formula, space group, case, theory, remark, result, experiment
HfZrO4, Pmmn, "(010) surface, 7.1 Å film", PBEsol, -, theoretical min. direct gap 3.543 eV, -
GaAlO3, "R-3, No. 148", "Hg_Ga, 1 in 8", r2SCAN, -, theoretical max. energy gap near EF 3.509 eV; theoretical energy gap between occupied and unoccupied states 0.000 eV, "GaAlO3 (alloy, R-3c): band gap = 6.45 eV (film, XPS energy-loss onset)"
MnFeNi6, "Fm-3m, No. 225", "neutral Ni_Fe, 32-atom cell, from the pure elements", SevenNet-l3i5 (machine-learned potential), -, formation energy E_f 0.24 eV, -
lautite (CuAsS), Pnma, "(010) surface, 7.5 Å film", PBEsol, -, workfunction 5.05 eV, -
BiSbTe2Se, "R3m, No. 160", -, r²SCAN+rVV10, -, electron band mass 0.13 m_0, -
Si3Ge2Sn(11-20) surface, "P3m1, No. 156", "8.1 Å film, hydrogen-capped", PBE, -, electron affinity χ 3.43 eV, -
PdTa2S4Se2, C2/m, "sheet, 2 layers", LDA, -, "near-Fermi-level density of states (DOS, window half-width ≈ 0.2 eV) 0.161 states/eV per atom", -
TiPdSi(110) surface, "F-43m, No. 216", 4.1 Å film, HSE03, "doubtful: the step to a band edge, which was taken from another method's bands, may not hold here", theoretical min. direct gap 0.670 eV, -
ordered GaTe0.5Se0.5, "P-3m1, No. 164", "ultrathin sheet, 3 layers", PBE+D3(BJ), doubtful, ionization potential (IP) 4.83 eV, -
beta-PbO, "Pbcm, No. 57", "ultrathin sheet, 2 layers", PBE+D3(BJ), -, ionization potential (IP) 4.73 eV, -
AgLiS, "Cmcm, No. 63", -, LDA, -, lattice constant a 4.545 Å; b 6.421 Å; unit-cell parameter c 7.102 Å; D_calc 4.707 g cm⁻³; average nearest-neighbour interatomic distance 2.370 Å; minimum interatomic distance 2.351 Å, -
MoReS4, C2/m, "sheet, 2 layers", r2SCAN, -, workfunction 4.49 eV, -
Sn2CGe, P-4m2, "neutral Sn-on-Ge antisite, 32-atom cell, from the pure elements", PBE, -, formation energy E_f 0.69 eV, -
Al5InAs3P3, "P1, No. 1", -, MACE-MPA-0+D3(BJ) (machine-learned potential), -, volume per atom 22.2 Å³/atom, -
HfTe2, P-3m1, -, PBE+D3(BJ), -, lattice constant a 3.882 Å; unit-cell parameter c 6.572 Å, "a = 3.95, c = 6.66 Å (hexagonal)"
RbMg4ScAs4, "P2/m, No. 10", "neutral Sc_i, 30-atom cell, from the pure elements", SevenNet-0 (machine-learned potential), -, formation energy E_f -1.10 eV, -